Computed values

| formula | symmetry | method | result | experimental value |
|---|---|---|---|---|
| Li2MnFe(BO3)2 | Cc, no. 9 | r2SCAN+U | field gradient Vzz (Mn) 2.46 ×10²¹ V/m²; field gradient's asymmetry (Mn) 0.41; quadrupole coupling size (Mn) 19.6 MHz; highest NQR line (Mn) 5.70 MHz; field gradient Vzz (Fe) 16.5 ×10²¹ V/m²; field gradient's asymmetry (Fe) 0.19 | - |
| YBi2Cu2O4Se2 | I4/mmm | DFT-r2SCAN | field gradient Vzz (Cu) 2.14 ×10²¹ V/m²; field gradient's asymmetry (Cu) 0.00; quadrupole coupling size (Cu) 11.4 MHz; highest NQR line (Cu) 5.69 MHz; field gradient Vzz (O) 6.44 ×10²¹ V/m²; field gradient's asymmetry (O) 0.96 | - |
| CeSeSI2 | C2/m, no. 12 | r2SCAN+rVV10 | field gradient Vzz (I) -12.1 ×10²¹ V/m²; field gradient's asymmetry (I) 0.80; quadrupole coupling size (I) 201 MHz; highest NQR line (I) 54.9 MHz | - |
| Te | Pnnm, no. 58 | r2SCAN+rVV10 | field gradient Vzz (Te) -51.6 ×10²¹ V/m²; field gradient's asymmetry (Te) 0.35 | Te (P3121): field gradient asymmetry 0.64 (for Te, at 4.2 K, by Mössbauer spectroscopy, on a single crystal) |
| NbPdPt6 | Fmmm, no. 69 | DFT-r2SCAN | field gradient Vzz (Nb) 5.13 ×10²¹ V/m²; field gradient's asymmetry (Nb) 0.60; quadrupole coupling size (Nb) 39.7 MHz; highest NQR line (Nb) 6.42 MHz; field gradient Vzz (Pd) 8.11 ×10²¹ V/m²; field gradient's asymmetry (Pd) 0.34 | - |
| LiYbS2 | R-3m | DFT-r2SCAN | field gradient Vzz (Li) 0.02 ×10²¹ V/m²; field gradient Vzz (S) 1.68 ×10²¹ V/m²; field gradient's asymmetry (S) 0.08; quadrupole coupling size (S) 2.81 MHz; highest NQR line (S) 1.41 MHz | - |
| Nb5Pd | Cmmm, no. 65 | DFT-r2SCAN | field gradient Vzz (Pd) 8.54 ×10²¹ V/m²; field gradient's asymmetry (Pd) 0.46; quadrupole coupling size (Pd) 136 MHz; highest NQR line (Pd) 39.4 MHz | - |
| CaTi2WO8 | C2/m, no. 12 | DFT-r2SCAN | field gradient Vzz (Ca) -2.92 ×10²¹ V/m²; field gradient's asymmetry (Ca) 0.78; quadrupole coupling size (Ca) 2.88 MHz; highest NQR line (Ca) 0.577 MHz; field gradient Vzz (Ti) 6.52 ×10²¹ V/m²; field gradient's asymmetry (Ti) 0.24 | - |
| Ba3Nb4O12 | Im-3m, no. 229 | DFT-r2SCAN | field gradient Vzz (Ba) 0.69 ×10²¹ V/m²; field gradient's asymmetry (Ba) 0.00; quadrupole coupling size (Ba) 3.93 MHz; highest NQR line (Ba) 1.96 MHz; field gradient Vzz (Nb) 2.72 ×10²¹ V/m²; field gradient's asymmetry (Nb) 0.00 | - |
| Mg8RhZn2 | C2/m, no. 12 | DFT-r2SCAN | field gradient Vzz (Rh) -2.28 ×10²¹ V/m²; field gradient's asymmetry (Rh) 0.08; field gradient Vzz (Zn) 2.62 ×10²¹ V/m²; field gradient's asymmetry (Zn) 0.52; quadrupole coupling size (Zn) 7.73 MHz; highest NQR line (Zn) 2.21 MHz | - |
| TlCoInF6 | C2/m, no. 12 | r2SCAN+U | field gradient Vzz (Tl) -15.2 ×10²¹ V/m²; field gradient's asymmetry (Tl) 0.29; field gradient Vzz (Co) 9.22 ×10²¹ V/m²; field gradient's asymmetry (Co) 0.52; quadrupole coupling size (Co) 93.7 MHz; highest NQR line (Co) 19.5 MHz | - |
| KNa2AcBr6 | R3, no. 146 | r2SCAN+rVV10 | field gradient Vzz (K) 0.75 ×10²¹ V/m²; field gradient's asymmetry (K) 0.00; quadrupole coupling size (K) 1.09 MHz; highest NQR line (K) 0.547 MHz; field gradient Vzz (Ac) 6.60 ×10²¹ V/m²; field gradient's asymmetry (Ac) 0.00 | - |
| Rb2Au2SnS4 | P-1, no. 2 | r2SCAN+rVV10 | field gradient Vzz (Sn) -4.39 ×10²¹ V/m²; field gradient's asymmetry (Sn) 0.73 | - |
| SrNiGe | P213, no. 198 | DFT-r2SCAN | field gradient Vzz (Sr) -1.60 ×10²¹ V/m²; field gradient's asymmetry (Sr) 0.00; quadrupole coupling size (Sr) 11.8 MHz; highest NQR line (Sr) 1.97 MHz; field gradient Vzz (Ni) 0.16 ×10²¹ V/m²; field gradient's asymmetry (Ni) 0.00 | - |
| Ge2WF8 | P-1, no. 2 | r2SCAN+U+rVV10 | field gradient Vzz (Ge) -16.9 ×10²¹ V/m²; field gradient's asymmetry (Ge) 0.40; quadrupole coupling size (Ge) 80.1 MHz; highest NQR line (Ge) 13.2 MHz; field gradient Vzz (W) 19.3 ×10²¹ V/m²; field gradient's asymmetry (W) 0.69 | - |
| Cs2AgLaBr6 | Fm-3m, no. 225 | r2SCAN+rVV10 | field gradient Vzz (Cs) 0.00 ×10²¹ V/m²; field gradient Vzz (Ag) 0.00 ×10²¹ V/m²; field gradient Vzz (La) 0.00 ×10²¹ V/m²; field gradient Vzz (Br) 9.20 ×10²¹ V/m²; field gradient's asymmetry (Br) 0.00; quadrupole coupling size (Br) 68.6 MHz | - |